GGA-PBEsol predicts that SiO2 in I4/mmm (-2% uniaxial strain along [100]) has a volume per atom of 17.5 Å³/atom. In the lab, unstrained SiO2 (P3221) shows a volume of 12.58 Å³/atom (298 K, diffraction).